Computed values

1. 1T-PdSe$_2$: sX-LDA volume per atom 18.5 Å³ per atom; vs measured: PdSe2 (Pbca): volume = 21.20 Å³/atom (diffraction)
2. CuZnBi (space group F$\bar{4}$3m), on the lattice of CuSnBi: optB88-vdW DOS within ~0.2 eV of E$_F$ 0.464 states/eV per atom, Fermi velocity averaged over the Fermi surface 8.690 10⁵ m/s
3. HfSeTe (space group C2/m): rVV10 minimum optical phonon frequency ω$_{min}$ at the Γ point (imaginary modes negative) 52.40 cm⁻¹
4. wurtzite BAs (space group P6$_3$mc), at 16 GPa: r²SCAN (remark: without LO-TO splitting) maximum zone-center phonon frequency (no LO-TO splitting) 793 cm⁻¹; vs measured: BAs (zinc blende, F-43m) at ambient pressure: highest zone-centre phonon = 698 cm⁻¹ (single crystal, 294 K, Raman spectroscopy)
5. ZrSe$_2$I$_2$ (space group C2/m): r2SCAN+D3(BJ) volume per atom 32.7 Å³ per atom
6. BiSbOS$_2$ (space group P4/nmm), +3% biaxial strain in the (001) plane, other dimensions held: rVV10 minimum optical phonon frequency ω$_{min}$ at the Γ point (imaginary modes negative) -167.9 cm⁻¹
7. BaRuRhP$_2$ (space group I$\bar{4}$m2): r2SCAN-L DOS within ~0.2 eV of E$_F$ 0.365 states/eV per atom
8. ScNbO$_4$ (space group I4$_1$/a): SevenNet-l3i5 (machine-learned potential) E$_f$ -2.96 eV/atom
9. In$_3$Ga$_2$AlSb$_6$ (space group P3m1): r²SCAN volume per atom 32.1 Å³ per atom
10. LaYAuZn (space group P4mm): r²SCAN volume per atom 24.6 Å³ per atom
11. In$_2$SnF$_4$ (space group I4/mmm): vdW-DF-cx computed E$_g$ 0.86 eV
12. bunsenite (NiO): rVV10 (remark: not the ground state) volume per atom 9.6 Å³ per atom; vs measured: volume = 9.08 Å³/atom (diffraction)
13. Cs$_2$PbH$_4$ (space group I4/mmm): HSE06 computed smallest direct gap 0.603 eV
14. Sn3MgO4 (space group Amm2): rVV10 E$_f$ -1.68 eV/atom
15. Cu$_2$GeS$_3$ (space group Imm2), -2.25% uniaxial strain along [010]: HSE06 energy difference ΔE with respect to the unstrained lattice 3.028 meV per atom, uniaxial tensile stress (negative in compression) -2.310 GPa
16. LiAsF6 (space group R-3): PET-OMAD-S+D3(BJ) (machine-learned potential) minimum optical phonon frequency ω$_{min}$ at the Γ point (imaginary modes negative) 108.0 cm⁻¹